Calculated properties

RuVGe (space group P-6m2), on the lattice of NbRuGe | DFT (PBEsol) (remark: without LO-TO splitting) | ω_max(Γ) 255 cm⁻¹
Ti3C2N (space group P-3m1) | MACE-MPA-0 (machine-learned potential) (remark: without LO-TO splitting) | ω_max(Γ) 684 cm⁻¹
CuKS (space group Cmcm) | DFT (PBEsol) (remark: without LO-TO splitting) | ω_max(Γ) 427 cm⁻¹
B2CS (space group I-42d) | MACE-MPA-0 (machine-learned potential) (remark: without LO-TO splitting) | ω_max(Γ) 716 cm⁻¹
NiIrSr2O6 (space group I4/m) | r2SCAN meta-GGA (remark: without LO-TO splitting) | ω_max(Γ) 746 cm⁻¹
CuWNbTi (space group Pmmm) | DFT (PBEsol) (remark: without LO-TO splitting) | ω_max(Γ) 267 cm⁻¹
Mg2Hg2SSe3 (space group P3m1), -3% biaxial strain in the (10-10) plane, other dimensions held | r2SCAN meta-GGA (remark: without LO-TO splitting) | ω_max(Γ) 373 cm⁻¹
MgCd2BeSSe3 (space group Pm) | HSE06 hybrid DFT (remark: without LO-TO splitting) | ω_max(Γ) 445 cm⁻¹
ordered Cd0.5Hg0.5Te (space group R3m) | r2SCAN meta-GGA (remark: without LO-TO splitting) | ω_max(Γ) 139 cm⁻¹
AgCs2I (space group P4/mmm) | r2SCAN meta-GGA (remark: without LO-TO splitting) | ω_max(Γ) 65 cm⁻¹
AlGaInBSb4 (space group I-4) | DFT (PBEsol) (remark: without LO-TO splitting) | ω_max(Γ) 508 cm⁻¹
Lu2C3N6 (space group R-3c) | SevenNet-l3i5 (machine-learned potential) (remark: without LO-TO splitting) | ω_max(Γ) 2292 cm⁻¹; vs measured: highest zone-centre phonon 2080 cm⁻¹ (infrared)